Relaxed structures from a DFT study of B on Se's site in As2Se3 (C2/m)

They can include metastable forms and reference structures, such as a clean host or a free molecule. Learned potentials proposed many of the starting structures, and made any amorphous part.

A periodic cell (As40BSe59, charge -3), relaxed in r2SCAN+rVV10:
100
Lattice="-13.6814 0 -0.0324 -6.0329 9.333 -9.487 -6.0329 -9.333 -9.487" pbc="T T T"
Se -13.847 -0.009 -18.581
As -16.148 -0.032 -17.613
As -22.996 1.647 -17.284
As -22.817 -1.546 -17.132
Se -11.827 -1.91 -16.193
Se -18.644 0.005 -16.17
Se -11.89 1.928 -16.071
Se -15.368 -1.868 -15.772
B -22.616 0.129 -15.792
Se -15.44 1.897 -15.774
As -10.926 -3.745 -14.896
As -17.587 -1.896 -14.814
As -17.668 1.889 -14.815
As -10.852 3.761 -14.805
As -10.744 0.048 -14.702
As -21.294 1.202 -14.549
As -20.956 -2.062 -13.717
As -14.083 -3.761 -13.585
As -14.059 0.008 -13.618
As -14.057 3.784 -13.558
Se -9.454 1.818 -12.975
Se -16.327 -3.753 -12.686
Se -9.535 -1.93 -12.738
Se -16.307 0.029 -12.705
Se -9.413 5.683 -12.694
Se -9.484 -5.645 -12.605
Se -20.045 -0.123 -12.573
Se -16.289 3.797 -12.624
Se -19.929 -3.813 -12.276
Se -13.085 -5.614 -12.202
Se -13.098 -1.868 -12.227
Se -13.072 1.897 -12.216
Se -19.937 3.839 -12.227
Se -13.026 5.63 -12.213
As -8.669 -0.027 -11.036
As -8.414 3.747 -10.94
As -8.729 -3.788 -10.781
As -15.583 -1.865 -10.805
As -15.548 1.916 -10.812
As -8.692 7.467 -10.828
As -8.71 -7.488 -10.745
As -15.678 -5.642 -10.689
As -15.615 5.684 -10.657
Se -17.921 -1.79 -9.869
Se -11.028 0.03 -9.905
Se -17.891 1.871 -9.882
Se -11.015 -7.48 -9.776
Se -17.962 -5.533 -9.829
Se -11.043 -3.733 -9.823
Se -11.079 3.732 -9.798
Se -17.868 5.614 -9.787
Se -11.006 7.446 -9.82
Se -7.834 -1.799 -9.252
Se -7.77 1.856 -9.338
Se -14.756 -3.721 -9.167
Se -14.689 -0.01 -9.184
Se -7.801 5.523 -9.219
Se -7.842 -5.547 -9.119
Se -14.715 3.725 -9.129
Se -14.727 -7.462 -8.997
Se -14.62 7.546 -8.988
As -10.149 1.905 -8.363
As -17.1 3.787 -8.292
As -17.138 -3.77 -8.248
As -10.129 -1.779 -8.226
As -17.016 0.006 -8.208
As -10.166 5.495 -8.247
As -10.183 -5.566 -8.14
Se -12.626 -1.836 -6.771
Se -5.83 0.02 -6.784
Se -12.603 1.857 -6.775
Se -5.856 3.7 -6.799
Se -12.627 -5.558 -6.726
Se -5.846 -3.674 -6.735
Se -12.584 5.59 -6.719
Se -16.271 -5.508 -6.335
Se -9.394 -3.695 -6.322
Se -16.272 -1.833 -6.345
Se -9.359 -0.018 -6.334
Se -16.275 1.86 -6.296
Se -9.347 3.707 -6.337
Se -16.269 5.541 -6.271
As -11.628 -3.673 -5.389
As -4.817 -1.836 -5.4
As -11.578 0.023 -5.409
As -4.845 1.872 -5.421
As -11.563 3.696 -5.389
As -14.782 -3.712 -4.099
As -14.895 0.024 -4.139
As -14.908 3.671 -4.132
As -8.045 -1.834 -4.022
As -8.058 1.851 -4.033
Se -10.309 1.838 -3.151
Se -10.287 -1.849 -3.094
Se -3.444 0.021 -3.103
Se -13.855 -1.766 -2.757
Se -13.865 1.846 -2.763
Se -7.02 0.012 -2.673
As -9.559 -0.004 -1.093
Se -11.822 -0.03 -0.128

A periodic cell (As40BSe59, charge -1), relaxed in r2SCAN+rVV10:
100
Lattice="-13.6814 0 -0.0324 -6.0329 9.333 -9.487 -6.0329 -9.333 -9.487" pbc="T T T"
Se -13.863 -0.037 -18.59
As -16.201 0.022 -17.737
As -23.396 0.982 -16.854
Se -18.725 0.006 -16.309
Se -11.63 -1.872 -16.087
Se -11.816 2.011 -16.123
Se -15.48 -1.81 -15.865
Se -15.455 1.842 -15.834
B -10.014 -0.666 -15.565
As -17.722 1.867 -14.979
As -17.712 -1.83 -14.891
As -10.916 -3.85 -14.819
As -21.967 -1.576 -14.797
As -10.848 3.87 -14.826
As -10.829 0.044 -13.785
As -20.832 1.692 -13.668
As -14.144 3.721 -13.715
As -14.158 -3.737 -13.634
As -14.064 -0.01 -13.548
Se -9.628 -1.866 -12.752
Se -9.494 1.86 -12.816
Se -16.38 -3.694 -12.673
Se -16.332 0.004 -12.661
Se -16.365 3.714 -12.719
Se -9.545 5.654 -12.671
Se -9.331 -5.63 -12.601
Se -20.02 3.704 -12.56
Se -13.11 -5.572 -12.355
Se -13.158 5.589 -12.367
Se -19.907 -3.769 -12.192
Se -13.177 1.9 -12.171
Se -13.167 -1.879 -12.138
Se -19.925 0.073 -12.139
As -15.545 5.555 -11.041
As -15.574 -1.934 -10.863
As -8.562 7.517 -10.878
As -8.668 -7.455 -10.825
As -8.357 -3.786 -10.818
As -8.369 0.003 -10.8
As -15.533 1.806 -10.85
As -15.581 -5.712 -10.674
As -8.707 3.808 -10.682
Se -17.931 5.598 -10.099
Se -10.995 -7.415 -9.922
Se -17.944 1.911 -9.869
Se -11.072 -3.682 -9.799
Se -17.929 -1.861 -9.831
Se -11.11 0.018 -9.751
Se -11.054 3.735 -9.813
Se -11.052 7.454 -9.834
Se -17.832 -5.656 -9.694
Se -14.485 -7.497 -9.275
Se -14.696 3.748 -9.277
Se -14.667 7.461 -9.305
Se -14.701 -3.752 -9.175
Se -7.718 -1.787 -9.213
Se -14.7 0.016 -9.181
Se -7.823 1.883 -9.161
Se -7.814 5.576 -9.196
Se -7.762 -5.503 -9.146
As -17.085 7.292 -8.55
As -17.029 3.604 -8.356
As -17.078 -3.782 -8.305
As -10.252 -1.857 -8.326
As -10.181 -5.513 -8.249
As -17.017 -0.05 -8.226
As -10.245 1.805 -8.199
As -10.245 5.712 -8.2
Se -12.622 -5.587 -6.832
Se -12.584 -1.853 -6.751
Se -5.84 3.722 -6.785
Se -12.61 5.623 -6.776
Se -5.812 -3.623 -6.719
Se -5.852 0.068 -6.735
Se -12.599 1.912 -6.733
Se -16.268 1.958 -6.433
Se -9.375 -3.761 -6.307
Se -16.258 -1.726 -6.331
Se -9.383 0.041 -6.281
Se -16.204 -5.525 -6.218
Se -9.359 3.777 -6.211
Se -16.205 5.512 -6.149
As -11.594 -3.707 -5.351
As -4.808 -1.777 -5.374
As -4.805 1.906 -5.418
As -11.603 0.01 -5.347
As -11.595 3.741 -5.312
As -15.166 -3.921 -4.497
As -8.163 -1.835 -4.276
As -8.198 1.968 -4.242
As -14.73 0.026 -4.049
As -14.676 3.737 -4.019
Se -10.369 -1.875 -3.323
Se -10.378 1.919 -3.208
Se -3.361 0.067 -3.12
Se -7.183 -0.013 -2.796
Se -13.877 -1.783 -2.707
Se -13.778 1.846 -2.651
As -9.298 0.129 -1.255
Se -11.937 0.025 -0.055

A periodic cell (As40BSe59, charge -2, atomic moments summing to 0.6 μB), relaxed in r2SCAN+rVV10:
100
Lattice="-13.6814 0 -0.0324 -6.0329 9.333 -9.487 -6.0329 -9.333 -9.487" pbc="T T T"
Se -13.917 -0.001 -18.65
As -16.576 -0.384 -17.376
Se -11.872 -1.972 -16.212
Se -11.824 1.944 -16.165
B -22.756 0.001 -16.076
Se -15.419 -1.963 -15.859
Se -15.402 1.837 -15.804
Se -20.822 -0.012 -15.682
As -17.757 -1.747 -15.38
As -10.919 -3.773 -14.887
As -10.826 3.755 -14.881
As -10.444 0.016 -14.471
As -17.394 2.191 -14.543
As -20.586 1.546 -13.767
As -14.06 3.715 -13.727
As -20.721 -2.034 -13.627
As -13.964 -0.033 -13.605
As -14.012 -3.773 -13.516
Se -9.242 1.735 -13.031
Se -9.396 -1.854 -12.926
Se -16.408 3.755 -12.856
Se -16.196 -0.038 -12.66
Se -9.413 5.585 -12.686
Se -9.505 -5.611 -12.647
Se -16.265 -3.681 -12.629
Se -13.143 5.555 -12.372
Se -13.028 1.91 -12.325
Se -13.062 -5.65 -12.195
Se -12.971 -1.896 -12.208
Se -19.759 -0.228 -12.228
Se -19.921 -3.891 -12.083
Se -19.876 3.978 -12.082
As -8.474 3.847 -10.888
As -15.642 -5.677 -10.756
As -8.759 -3.909 -10.761
As -15.508 -1.971 -10.801
As -8.628 -0.059 -10.785
As -15.557 1.757 -10.783
As -8.829 -7.575 -10.684
As -8.695 7.575 -10.75
As -15.607 5.694 -10.575
Se -10.991 0.021 -9.934
Se -17.858 1.786 -9.863
Se -11.062 3.697 -9.871
Se -11.147 -7.467 -9.791
Se -17.924 -5.548 -9.845
Se -11.097 -3.755 -9.775
Se -17.812 -1.877 -9.842
Se -17.905 5.522 -9.819
Se -11.09 7.39 -9.811
Se -14.758 -7.552 -9.154
Se -7.85 -1.868 -9.163
Se -14.64 0.068 -9.162
Se -7.795 1.808 -9.22
Se -7.808 5.51 -9.19
Se -7.911 -5.603 -9.143
Se -14.661 -3.814 -9.141
Se -14.707 3.809 -9.128
Se -14.731 7.533 -9.122
As -10.17 1.881 -8.299
As -10.217 5.425 -8.299
As -10.323 -5.705 -8.166
As -17.001 -3.85 -8.204
As -10.178 -1.882 -8.185
As -16.987 -0.037 -8.187
As -17.054 3.799 -8.204
As -17.18 -7.709 -7.917
As -17.225 7.716 -7.893
Se -12.651 5.57 -6.942
Se -5.782 -3.722 -6.773
Se -5.791 -0.036 -6.797
Se -12.641 1.902 -6.772
Se -5.838 3.649 -6.764
Se -12.634 -1.78 -6.72
Se -12.582 -5.579 -6.57
Se -16.227 -5.644 -6.388
Se -9.387 -3.68 -6.368
Se -9.421 3.728 -6.355
Se -16.309 5.599 -6.355
Se -16.232 -1.875 -6.313
Se -9.388 0.031 -6.318
Se -16.261 1.864 -6.276
As -4.8 -1.883 -5.41
As -4.835 1.833 -5.404
As -11.665 3.749 -5.45
As -11.568 -3.553 -5.304
As -11.595 0.063 -5.348
As -8.175 -1.867 -4.19
As -14.797 -3.693 -4.083
As -14.935 0.046 -4.119
As -8.096 1.844 -4.082
As -14.898 3.708 -4.076
Se -10.405 -1.875 -3.278
Se -10.352 1.925 -3.207
Se -3.503 -0.022 -3.093
Se -13.893 -1.755 -2.747
Se -7.154 -0.049 -2.744
Se -13.916 1.85 -2.747
As -9.604 0.015 -1.174
Se -12.003 0.002 -0.237

A periodic cell (As40BSe59, charge +1), relaxed in r2SCAN+rVV10:
100
Lattice="-13.6814 0 -0.0324 -6.0329 9.333 -9.487 -6.0329 -9.333 -9.487" pbc="T T T"
Se -13.899 0.018 -18.641
As -16.212 -0.04 -17.666
Se -11.763 -1.884 -16.313
Se -18.716 -0.009 -16.26
Se -11.781 1.908 -16.284
Se -15.435 -1.84 -15.818
Se -15.479 1.848 -15.825
As -10.779 -3.723 -14.864
As -17.678 -1.87 -14.911
As -17.715 1.844 -14.864
As -10.786 3.747 -14.854
As -11.399 0.003 -14.771
As -21.385 1.081 -14.202
B -9.503 -0.005 -13.923
As -20.768 -2.048 -13.652
As -14.118 -3.701 -13.613
As -14.118 -0.002 -13.601
As -14.131 3.708 -13.591
Se -9.461 -1.775 -12.91
Se -9.592 1.739 -12.782
Se -9.522 -5.589 -12.667
Se -16.36 -3.732 -12.694
Se -16.376 3.742 -12.668
Se -9.398 5.605 -12.678
Se -16.392 0 -12.616
Se -19.991 -0.065 -12.488
Se -13.131 -5.571 -12.228
Se -19.91 -3.844 -12.24
Se -13.114 -1.854 -12.243
Se -13.143 1.863 -12.21
Se -13.136 5.579 -12.242
Se -19.875 3.901 -12.105
As -8.774 -7.498 -10.808
As -15.463 -5.582 -10.815
As -15.637 -1.839 -10.838
As -15.625 1.853 -10.825
As -8.374 3.803 -10.81
As -15.459 5.598 -10.811
As -8.721 7.472 -10.849
As -8.735 -3.789 -10.633
As -8.671 0.009 -10.62
Se -17.939 -1.889 -9.854
Se -11.044 7.441 -9.881
Se -11.077 -7.47 -9.831
Se -11.078 -3.716 -9.753
Se -11.044 0.006 -9.775
Se -17.935 1.901 -9.832
Se -11.088 3.724 -9.776
Se -17.861 -5.749 -9.706
Se -17.849 5.783 -9.703
Se -14.608 -7.47 -9.283
Se -14.582 7.493 -9.291
Se -14.669 -3.747 -9.181
Se -14.738 -0.007 -9.201
Se -7.775 1.848 -9.163
Se -14.673 3.743 -9.171
Se -7.813 5.562 -9.175
Se -7.881 -5.552 -9.146
Se -7.835 -1.849 -9.102
As -16.967 -7.495 -8.269
As -10.234 5.547 -8.267
As -16.945 7.523 -8.255
As -17.082 -0.011 -8.248
As -10.245 1.97 -8.214
As -16.983 3.729 -8.159
As -10.268 -5.638 -8.138
As -16.968 -3.745 -8.128
As -10.225 -1.851 -8.082
Se -12.653 -5.613 -6.761
Se -12.591 1.863 -6.765
Se -12.631 5.609 -6.807
Se -5.795 -3.73 -6.74
Se -12.609 -1.843 -6.739
Se -5.839 -0.01 -6.742
Se -5.799 3.732 -6.739
Se -16.255 -1.849 -6.38
Se -16.268 1.848 -6.375
Se -9.398 3.762 -6.351
Se -16.205 5.566 -6.352
Se -16.217 -5.558 -6.343
Se -9.431 -3.758 -6.305
Se -9.363 -0.011 -6.256
As -11.661 -3.735 -5.359
As -4.806 -1.867 -5.395
As -4.825 1.873 -5.395
As -11.627 3.759 -5.405
As -11.585 0.029 -5.316
As -8.113 -1.865 -4.216
As -8.089 1.88 -4.191
As -14.936 3.686 -4.156
As -14.749 -3.731 -4.062
As -14.861 0.017 -4.114
Se -10.314 -1.878 -3.222
Se -10.305 1.881 -3.245
Se -3.452 -0.001 -3.139
Se -7.078 -0.001 -2.849
Se -13.901 1.87 -2.768
Se -13.86 -1.766 -2.747
As -9.464 -0.002 -1.423
Se -11.825 0.007 -0.392

A periodic cell (As40BSe59, atomic moments summing to 0.6 μB), relaxed in r2SCAN+rVV10:
100
Lattice="-13.6814 0 -0.0324 -6.0329 9.333 -9.487 -6.0329 -9.333 -9.487" pbc="T T T"
Se -14.191 0.037 -18.509
As -16.494 0.052 -17.811
Se -11.866 1.935 -16.32
B -22.709 -0.042 -16.174
Se -11.781 -1.885 -16.143
Se -15.415 -1.886 -15.861
Se -15.387 1.903 -15.847
Se -20.803 0.032 -15.669
As -10.944 3.717 -14.973
As -10.768 -3.753 -14.876
As -10.547 -0.121 -14.696
As -17.377 2.196 -14.58
As -17.381 -2.206 -14.544
As -20.623 -1.574 -13.778
As -14.041 -3.725 -13.728
As -14.014 -0.001 -13.678
As -14.048 3.72 -13.74
As -20.763 2.032 -13.601
Se -9.284 -1.722 -13.061
Se -16.4 -3.769 -12.87
Se -16.402 3.749 -12.884
Se -9.384 1.898 -12.78
Se -9.466 -5.625 -12.699
Se -16.233 -0.022 -12.691
Se -9.493 5.629 -12.63
Se -13.105 -5.546 -12.348
Se -13.037 -1.918 -12.339
Se -13.064 1.906 -12.338
Se -13.128 5.56 -12.344
Se -19.798 0.187 -12.226
Se -19.892 3.909 -12.075
Se -19.92 -3.962 -12.004
As -8.847 -7.453 -10.899
As -8.683 0.082 -10.919
As -8.522 -3.758 -10.804
As -15.541 1.833 -10.769
As -8.72 3.787 -10.787
As -8.823 7.447 -10.819
As -15.527 -1.853 -10.742
As -15.621 5.702 -10.685
As -15.591 -5.705 -10.61
Se -11.152 -7.411 -9.956
Se -11.029 0.002 -10.007
Se -17.908 5.531 -9.854
Se -11.133 7.432 -9.902
Se -17.875 -5.544 -9.833
Se -11.113 -3.702 -9.814
Se -17.854 -1.84 -9.83
Se -17.865 1.832 -9.821
Se -11.076 3.731 -9.844
Se -7.911 -5.526 -9.191
Se -7.823 -1.857 -9.242
Se -14.651 0.004 -9.239
Se -7.856 1.843 -9.225
Se -14.675 3.766 -9.171
Se -14.727 7.49 -9.17
Se -14.704 -7.535 -9.148
Se -14.679 -3.761 -9.099
Se -7.902 5.591 -9.14
As -10.204 -1.864 -8.345
As -10.209 1.837 -8.279
As -10.253 -5.468 -8.206
As -17.04 -3.806 -8.207
As -17.014 3.805 -8.206
As -17.062 0.012 -8.149
As -10.213 5.557 -8.133
As -17.139 -7.728 -7.966
As -17.068 7.68 -8.027
Se -12.671 1.818 -6.856
Se -5.828 -3.692 -6.826
Se -12.676 -1.803 -6.832
Se -5.762 0.024 -6.837
Se -5.772 3.751 -6.761
Se -12.627 -5.529 -6.564
Se -12.609 5.524 -6.561
Se -9.425 -3.679 -6.43
Se -9.404 3.676 -6.428
Se -16.197 5.62 -6.407
Se -16.292 -5.647 -6.341
Se -16.27 -1.879 -6.296
Se -9.414 0.021 -6.346
Se -16.233 1.878 -6.333
As -11.652 0.002 -5.45
As -11.647 -3.571 -5.414
As -4.846 -1.873 -5.428
As -4.779 1.893 -5.39
As -11.641 3.57 -5.421
As -14.907 -0.008 -4.152
As -14.864 -3.7 -4.073
As -8.126 -1.859 -4.143
As -8.12 1.857 -4.131
As -14.798 3.726 -4.036
Se -10.35 -1.865 -3.202
Se -3.488 -0.002 -3.176
Se -10.332 1.877 -3.145
Se -7.118 -0.007 -2.752
Se -13.914 -1.828 -2.744
Se -13.92 1.775 -2.728
As -9.583 0.027 -1.307
Se -11.953 -0.009 -0.309

A periodic cell (As40BSe59, charge +3), relaxed in r2SCAN+rVV10:
100
Lattice="-13.6814 0 -0.0324 -6.0329 9.333 -9.487 -6.0329 -9.333 -9.487" pbc="T T T"
Se -13.888 0.017 -18.716
As -16.285 -0.012 -17.671
B -23.773 -1.752 -16.419
Se -11.687 1.772 -16.38
Se -18.695 0.03 -16.322
Se -12.083 -1.943 -16.203
Se -15.49 -1.818 -15.811
Se -15.462 1.872 -15.779
As -10.806 -0.217 -15.082
As -17.729 -1.855 -14.914
As -17.715 1.879 -14.913
As -10.763 3.584 -14.915
As -10.844 -4.112 -14.419
As -14.139 -3.654 -13.649
As -14.088 0.035 -13.599
As -14.064 3.724 -13.631
As -20.912 -1.785 -13.509
As -20.815 1.809 -13.502
Se -9.557 -5.587 -12.865
Se -16.357 -3.679 -12.683
Se -9.463 5.549 -12.713
Se -16.323 0.051 -12.614
Se -9.394 1.798 -12.622
Se -16.299 3.767 -12.622
Se -9.463 -1.813 -12.501
Se -13.101 -5.534 -12.282
Se -19.918 -3.711 -12.323
Se -13.081 5.594 -12.281
Se -13.117 -1.836 -12.226
Se -13.067 1.875 -12.229
Se -19.877 3.722 -12.222
Se -19.85 -0.022 -12.075
As -15.518 -1.864 -10.857
As -15.496 5.531 -10.918
As -8.731 7.442 -10.865
As -15.42 -5.522 -10.84
As -15.476 1.814 -10.784
As -8.683 3.694 -10.779
As -8.702 -7.489 -10.654
As -8.708 -3.659 -10.708
As -8.671 0.016 -10.731
Se -17.914 5.633 -9.987
Se -11.052 -7.44 -9.8
Se -17.808 -5.7 -9.759
Se -11.029 -3.703 -9.776
Se -17.874 -1.943 -9.798
Se -11.01 0.029 -9.763
Se -17.844 1.902 -9.782
Se -11.026 3.737 -9.812
Se -11.09 7.477 -9.825
Se -14.542 -7.399 -9.352
Se -14.599 -3.724 -9.224
Se -14.64 -0.023 -9.186
Se -14.674 3.775 -9.157
Se -7.84 5.652 -9.212
Se -7.822 -5.66 -9.101
Se -7.807 -1.935 -9.123
Se -7.785 1.943 -9.112
Se -14.826 7.596 -9.122
As -17.161 7.65 -8.88
As -16.873 -7.395 -8.255
As -16.944 -3.727 -8.193
As -16.984 -0.078 -8.205
As -10.135 1.902 -8.159
As -16.979 3.654 -8.184
As -10.196 5.627 -8.234
As -10.17 -5.593 -8.134
As -10.182 -1.842 -8.143
Se -12.627 -5.565 -6.77
Se -5.707 -3.84 -6.751
Se -12.588 -1.838 -6.752
Se -5.743 -0.109 -6.75
Se -12.603 1.889 -6.79
Se -12.669 5.631 -6.817
Se -5.775 3.625 -6.555
Se -16.149 -5.729 -6.372
Se -16.174 -1.902 -6.371
Se -16.191 1.868 -6.418
Se -9.374 -3.744 -6.303
Se -9.349 0.023 -6.318
Se -9.401 3.794 -6.301
Se -16.568 6.037 -6.232
As -11.613 -3.705 -5.365
As -4.727 -1.967 -5.351
As -11.598 0.042 -5.377
As -4.738 1.697 -5.35
As -11.663 3.78 -5.436
As -8.035 1.942 -4.251
As -14.897 3.807 -4.268
As -8.037 -1.877 -4.247
As -14.924 0.01 -4.196
As -14.867 -3.754 -4.136
Se -10.245 -1.853 -3.288
Se -3.458 -0.006 -3.253
Se -10.255 1.919 -3.257
Se -13.92 1.996 -2.933
Se -13.919 -1.852 -2.78
Se -7.065 0.039 -2.848
As -9.418 0.153 -1.56
Se -11.912 0.16 -0.668

A periodic cell (As40BSe59, charge +2, atomic moments summing to 0.6 μB), relaxed in r2SCAN+rVV10:
100
Lattice="-13.6814 0 -0.0324 -6.0329 9.333 -9.487 -6.0329 -9.333 -9.487" pbc="T T T"
Se -13.961 -0.086 -18.654
As -16.34 -0.035 -17.713
B -24.102 0.845 -17.475
Se -11.961 1.71 -16.414
Se -11.881 -1.975 -16.324
Se -18.783 -0.014 -16.278
Se -15.529 -1.869 -15.8
Se -15.514 1.822 -15.799
As -10.542 -0.039 -15.536
As -10.831 -3.729 -14.888
As -17.779 -1.876 -14.924
As -17.763 1.843 -14.903
As -10.616 4.01 -14.557
As -14.101 -3.703 -13.668
As -14.108 -0.007 -13.655
As -14.12 3.687 -13.687
As -20.885 -1.859 -13.502
As -20.905 1.739 -13.508
Se -9.584 5.57 -12.827
Se -16.342 3.691 -12.69
Se -9.485 -5.594 -12.612
Se -16.331 -3.716 -12.648
Se -9.45 -1.879 -12.568
Se -16.328 -0.008 -12.65
Se -9.476 1.76 -12.605
Se -13.123 -5.577 -12.323
Se -13.098 -1.853 -12.256
Se -13.093 1.844 -12.299
Se -19.962 3.662 -12.286
Se -13.131 5.556 -12.296
Se -19.902 -3.742 -12.23
Se -19.897 -0.053 -12.072
As -15.542 -5.487 -10.972
As -15.513 1.86 -10.852
As -15.51 5.516 -10.897
As -8.747 -7.431 -10.822
As -8.722 -3.71 -10.754
As -15.464 -1.79 -10.817
As -8.713 -0.044 -10.721
As -8.768 3.614 -10.746
As -8.665 7.491 -10.734
Se -17.863 -5.577 -9.891
Se -17.883 5.53 -9.881
Se -11.091 -7.46 -9.837
Se -11.041 -3.734 -9.798
Se -17.848 -1.85 -9.796
Se -11.061 -0.026 -9.753
Se -17.853 1.902 -9.835
Se -11.088 3.688 -9.796
Se -11.127 7.436 -9.791
Se -14.714 7.45 -9.283
Se -14.664 -7.538 -9.227
Se -14.64 -3.698 -9.202
Se -14.639 0.034 -9.184
Se -14.631 3.74 -9.21
Se -7.873 5.592 -9.169
Se -7.851 -5.669 -9.122
Se -7.837 -1.901 -9.084
Se -7.857 1.905 -9.136
As -17.105 7.306 -8.387
As -16.747 -6.961 -8.226
As -10.183 -5.638 -8.177
As -16.93 -3.529 -8.189
As -16.991 0.081 -8.214
As -16.936 3.704 -8.164
As -10.225 5.615 -8.2
As -10.188 -1.892 -8.143
As -10.223 1.852 -8.137
Se -12.677 -5.61 -6.776
Se -5.776 0.061 -6.76
Se -5.769 3.743 -6.764
Se -12.689 5.576 -6.78
Se -12.64 -1.884 -6.727
Se -12.632 1.862 -6.744
Se -5.712 -3.677 -6.569
Se -16.179 -1.81 -6.377
Se -9.403 -3.772 -6.297
Se -9.408 -0.006 -6.286
Se -16.213 1.883 -6.345
Se -9.411 3.738 -6.28
Se -16.228 5.628 -6.302
Se -16.034 -5.516 -6.118
As -11.654 -3.757 -5.37
As -4.785 1.9 -5.373
As -11.656 3.732 -5.365
As -4.743 -1.739 -5.348
As -11.652 -0.015 -5.347
As -14.931 -3.895 -4.229
As -8.137 -1.901 -4.182
As -8.161 1.887 -4.207
As -14.897 3.741 -4.113
As -14.848 -0.01 -4.044
Se -10.358 -1.921 -3.24
Se -3.446 0.016 -3.192
Se -10.357 1.918 -3.229
Se -13.962 -1.836 -2.674
Se -7.231 -0.012 -2.699
Se -13.904 1.91 -2.699
As -9.528 -0.053 -1.356
Se -12.129 -0.143 -0.258

A periodic cell (As40BSe59, charge -3), relaxed in r2SCAN+rVV10:
100
Lattice="-13.6814 0 -0.0324 -6.0329 9.333 -9.487 -6.0329 -9.333 -9.487" pbc="T T T"
Se -13.88 0.085 -18.519
As -16.164 0.014 -17.601
As -22.801 1.479 -17.25
Se -11.647 -1.847 -16.183
Se -18.709 -0.022 -16.157
Se -11.827 1.941 -16.247
Se -15.454 -1.845 -15.812
Se -15.47 1.86 -15.779
B -22.501 0.32 -15.452
As -10.975 3.802 -14.938
As -10.66 -3.724 -14.753
As -17.676 -1.902 -14.835
As -17.683 1.904 -14.828
As -10.778 0.061 -14.712
As -21.331 -1.249 -14.549
As -21.528 1.826 -14.341
As -14.039 -3.792 -13.639
As -14.053 -0.014 -13.614
As -14.135 3.717 -13.632
Se -9.506 -1.843 -13.02
Se -9.396 -5.688 -12.742
Se -16.309 -0.031 -12.671
Se -9.605 2.026 -12.654
Se -16.353 3.72 -12.668
Se -16.248 -3.779 -12.649
Se -20.122 0.004 -12.641
Se -9.363 5.7 -12.577
Se -13 -5.593 -12.295
Se -19.948 -3.826 -12.254
Se -13.061 -1.873 -12.243
Se -13.114 1.85 -12.244
Se -19.889 3.892 -12.183
Se -13.147 5.558 -12.232
As -8.451 0.042 -11.143
As -8.412 -3.715 -10.967
As -15.512 -1.906 -10.866
As -8.437 3.728 -10.948
As -8.715 -7.49 -10.798
As -15.554 1.857 -10.822
As -15.427 5.594 -10.812
As -15.565 -5.701 -10.718
As -8.662 7.431 -10.733
Se -17.879 -1.891 -9.963
Se -17.832 -5.647 -9.887
Se -17.895 1.885 -9.883
Se -11.025 -7.4 -9.844
Se -11.091 -3.646 -9.784
Se -11.089 0.003 -9.84
Se -11.006 3.659 -9.792
Se -10.976 7.409 -9.823
Se -17.884 5.683 -9.719
Se -7.727 -1.832 -9.397
Se -7.697 1.754 -9.404
Se -7.827 -5.471 -9.223
Se -14.691 0.007 -9.161
Se -14.654 3.705 -9.19
Se -14.535 7.393 -9.226
Se -14.729 -3.729 -9.141
Se -7.779 5.573 -9.09
Se -14.57 -7.585 -9.04
As -17.116 -3.76 -8.421
As -10.144 -1.824 -8.384
As -10.134 1.813 -8.407
As -10.185 -5.471 -8.272
As -16.99 -0.027 -8.209
As -17.035 3.685 -8.198
As -10.103 5.513 -8.192
As -17.016 7.376 -8.169
Se -5.903 -3.688 -6.839
Se -12.556 -1.828 -6.768
Se -5.852 -0.016 -6.786
Se -12.514 1.843 -6.787
Se -5.765 3.67 -6.768
Se -12.644 -5.575 -6.731
Se -12.605 5.558 -6.735
Se -16.302 -1.847 -6.378
Se -16.26 1.802 -6.412
Se -9.371 -3.732 -6.274
Se -9.329 3.739 -6.272
Se -16.155 5.465 -6.33
Se -16.29 -5.431 -6.222
Se -9.283 -0.012 -6.162
As -4.856 -1.868 -5.466
As -11.601 -3.696 -5.392
As -11.537 -0.002 -5.364
As -4.814 1.849 -5.417
As -11.569 3.7 -5.393
As -8.163 -1.805 -4.199
As -14.828 -0.004 -4.066
As -8.074 1.861 -4.122
As -14.749 3.692 -4.098
As -14.746 -3.67 -4.048
Se -10.307 -1.855 -3.127
Se -3.406 -0.017 -3.083
Se -10.271 1.869 -3.107
Se -7.06 0.002 -2.764
Se -13.798 -1.763 -2.704
Se -13.829 1.793 -2.706
As -9.387 -0.043 -1.202
Se -11.749 -0.018 -0.097
